Simulation summary

Within HSEsol, a neutral Bi-on-Te antisite defect (site 2 of 7) in GeBi3SbTe7 in P3m1 (36-atom cell) (remark: doubtful) is found to have a net spin moment of the cell of 0.018 μB and a largest spin moment on one atom of 0.003 μB.
Co3Ni3Sn4TeS3 in Cm was studied in SevenNet-l3i5 (machine-learned potential), where its highest zone-centre vibration of the computed cell equals 372.4 cm⁻¹.
Within PBE+D3, beta-quartz silica (remark: doubtful: it includes the strain energy of another functional's geometry) is found to have an energy of formation of -2.83 eV per atom. In the lab, SiO2 (trigonal, P3121) shows a formation enthalpy of -910.86 kJ/mol (298 K).
Within PBE+D3(BJ), wurtzite zinc selenide in P6_3mc is found to have an energy of formation of -0.58 eV per atom. Experimentally, ZnSe (F-43m) has a formation enthalpy of -163 kJ/mol, or -0.8447 eV/atom (298 K).
Ag (silver) in Im-3m was studied in PBE+D3(BJ), where its elastic constant C11 equals 103.8 GPa, its elastic constant C12 equals 113.9 GPa and its elastic constant C44 equals 71.29 GPa.
Within DFT (PBE), Co2NiFe in P4/mmm is found to have a bulk modulus of 198 GPa.
The (010) surface of W2MoGeSi5 in Cm (9.1 Å film) was studied in DFT (PBEsol), where its density of states within about 0.2 eV of the Fermi level equals 0.543 states/eV per atom.
Within DFT-LDA, the (001) surface of FeB in Pnma (7.9 Å film) is found to have a spin polarisation near the Fermi level of -53.70 % and a largest spin moment on one atom of 1.625 μB.
Within DFT (PBEsol), InAlO3 in R3c is found to have an elastic constant C33 of 251.0 GPa, an elastic constant C44 of 93.60 GPa, a highest zone-centre vibration of the computed cell of 676.4 cm⁻¹, a Poisson's ratio (Hill average) of 0.263, a longitudinal speed of sound in a polycrystal of 7.165 km/s and a transverse speed of sound in a polycrystal of 4.061 km/s.
The (11-20) surface plane of MgZnO2 in R3m (6.5 Å film) was studied in HSE06@PBE, where its theoretical band gap equals 3.80 eV. In the lab, Mg0.5Zn0.5O (alloy) shows a band gap of 4.5 eV (film).
Within r2SCAN meta-GGA, cubic aluminum antimonide is found to have a theoretical band gap of 1.52 eV. Experimentally, AlSb (F-43m) has a band gap of 1.58 eV (indirect).
A nanosheet of 4H-tin disulfide (1 layer) was studied in PBE+D3(BJ), where its ionization potential equals 6.76 eV. Experimentally, SnS2 (P-3m1) has an ionisation energy of 6.44 eV (single crystal, 300 K, slight surface contamination, possible band bending, XPS).
The (010) surface plane of W3Mo in Cmmm (4.5 Å film) was studied in DFT-LDA, where its density of states within about 0.2 eV of the Fermi level equals 1.001 states/eV per atom.
A neutral N vacancy in Ba3N in P-31m (24-atom cell, Ba-rich) was studied in DFT (PBEsol), where its defect formation energy equals 0.56 eV.
KBiS2 (potassium bismuth sulfide) in P4/mmm was studied in DFT (PBEsol), where its volume equals 24.9 Å³ per atom. Experiment gives KBiS2 (R-3m) a volume of 27.18 Å³/atom (293 K, diffraction).
Within r2SCAN meta-GGA, the (001) surface of MoFe2B4 in Immm (6.3 Å film) (remark: doubtful) is found to have a work function of 4.34 eV.
Ta replacing Nb in Hf2NbN3 in P-3m1 (1 in 4) was studied in DFT (PBE), where its substitution energy equals 0.26 eV.
A substitutional Fe atom in Ru (ruthenium) in Fm-3m (1 in 27) was studied in DFT (PBEsol), where its lattice constant a equals 3.760 Å, its mean distance from the doped site to its 12 nearest neighbours equals 2.649 Å and its change in volume per atom equals -0.629 %.
Ba2TiPbO6 in P4mm was studied in DFT (PBE) (remark: doubtful), where its mean electronic relative permittivity equals 5.860 and its long-wavelength refractive index (mean over directions) equals 2.421.
A neutral Ge interstitial in Si2CGe in R3m (28-atom cell, from the pure elements) was studied in AM05 (remark: doubtful: it includes the strain energy of another functional's geometry), where its defect formation energy equals 0.30 eV.
BiSb3Se3Te3 in Cm was studied in PBEsol+D3, where its theoretical smallest direct gap equals 0.176 eV.
Sc3AlN4 in P-43m was studied in DFT (PBE), where its mean electronic relative permittivity equals 6.319, its long-wavelength refractive index (mean over directions) equals 2.514 and its birefringence (extraordinary less ordinary index) equals 0.000.
A neutral Si vacancy (site 3 of 3) in Hf2Si3C5 in P3m1 (30-atom cell, from the pure elements) was studied in r2SCAN meta-GGA, where its defect formation energy equals 6.83 eV.
Ag2As2S3Te2Se in Cm was studied in DFT (PBEsol), where its mean distance from Te to its 2 nearest neighbours equals 2.674 Å and its mean distance from Se to its 2 nearest neighbours equals 2.637 Å.